* K2S3 [Cmc21]: PET-MAD-S 1.6 (machine-learned potential) volume per atom 27.2 Å^3/atom [observed: volume = 27.08 Å³/atom (diffraction)]
* GaBNP [P3m1, no. 156], at 4 GPa: r2SCAN+rVV10 volume per atom 12.3 Å^3/atom
* face-centered cubic Pt, -1.5% isotropic strain within the (001) plane: rev-vdW-DF2 volume per atom 15.3 Å^3/atom [observed: unstrained Pt (Fm-3m): volume = 15.08 Å³/atom (diffraction)]
* GeBi4Te7 [P-3m1, no. 164]: rVV10 volume per atom 34.8 Å^3/atom
* Cd2ZnS2Se [P3m1, no. 156], +2.25% isotropic strain within the (0001) plane: DFT (PBEsol) volume per atom 24.6 Å^3/atom
* Zr4InAlC2 [P-6m2, no. 187]: DFT (PBE) volume per atom 18.0 Å^3/atom
* CoAuSe4 [P2_1/c, no. 14], +2% isotropic strain within the (001) plane: DFT (PBE) volume per atom 20.2 Å^3/atom
* fcc Pd: DFT (PBEsol) volume per atom 14.5 Å^3/atom [observed: volume = 14.71 Å³/atom (diffraction)]
* In5AlN6 [P3m1, no. 156]: GFN1-xTB (tight binding) volume per atom 16.6 Å^3/atom
* LiSi2N3 [Cmc21]: PET-OMat-S (machine-learned potential) volume per atom 9.9 Å^3/atom
* InBi [R-3m, no. 166]: MACE-MPA-0 (machine-learned potential) volume per atom 30.4 Å^3/atom [observed: InBi (P4/nmm): volume = 29.88 Å³/atom (diffraction)]
* cubic CdS [F-43m, no. 216], -0.75% isotropic strain within the (111) plane: DFT (PBE) volume per atom 25.8 Å^3/atom [observed: unstrained CdS (F-43m): volume = 24.81 Å³/atom (diffraction)]
* GeBiSbS4 [I-4m2, no. 119]: WC volume per atom 23.5 Å^3/atom
* Ge2N2O [Cmc2_1, no. 36], +1% isotropic strain within the (001) plane: PET-OMAD-S (machine-learned potential) volume per atom 14.1 Å^3/atom [observed: unstrained Ge2N2O (Cmc21): volume = 13.68 Å³/atom (diffraction)]
* FeNi3B4 [Cm, no. 8]: SevenNet-0 (machine-learned potential) volume per atom 8.1 Å^3/atom
* BiSb [R3m, no. 160]: DFT (r2SCAN) volume per atom 34.1 Å^3/atom
* TaNbP2 [Pmma, no. 51]: SevenNet-l3i5 (machine-learned potential) volume per atom 16.1 Å^3/atom
* Ge4Si [Imma, no. 74], -1% isotropic strain within the (010) plane: DFT (PBEsol) volume per atom 21.8 Å^3/atom
* LiNbO2 [P6_3/mmc, no. 194], at 3 GPa: DFT-LDA volume per atom 9.0 Å^3/atom [observed: LiNbO2 (P63/mmc) at ambient pressure: volume = 9.66 Å³/atom (diffraction)]
* Zn2SSe [P3m1]: DFT (PBEsol) volume per atom 20.8 Å^3/atom
* Ta5Ge3 [I4/mcm, no. 140], -0.5% isotropic strain within the (001) plane: PET-OMAD-S (machine-learned potential) volume per atom 16.2 Å^3/atom
* B2Te5 [I4/m, no. 87]: PET-OMat-S (machine-learned potential) volume per atom 28.7 Å^3/atom
* SrSnO3 [Imma, no. 74]: PBEsol+D3(BJ) volume per atom 13.1 Å^3/atom [observed: SrSnO3 (Pnma): volume = 13.13 Å³/atom (diffraction)]
* CoAgAl2 [P4/mmm, no. 123]: DFT (PBEsol) volume per atom 13.6 Å^3/atom